DFT results

We ran TPSS on SnSiO4 (space group P21/c) (+2% uniaxial strain along [100]) and found that its volume is 10.0 A^3/atom.
When SnGeTi4O12 (space group C2) is calculated with vdW-DF-cx, the volume is 16.1 A^3/atom.
When Cu3Au-type PdCu3 (-1.5% (001) biaxial strain) is calculated with MEAM (force field), the volume is 11.9 A^3/atom. Experimentally, unstrained PdCu3 (Pm-3m) has a volume of 12.56 Å³/atom (diffraction).
We ran PBEsol on trigonal Ag2InSn (space group No. 156) (+1% (0001) biaxial strain) and found that its volume is 21.1 A^3/atom.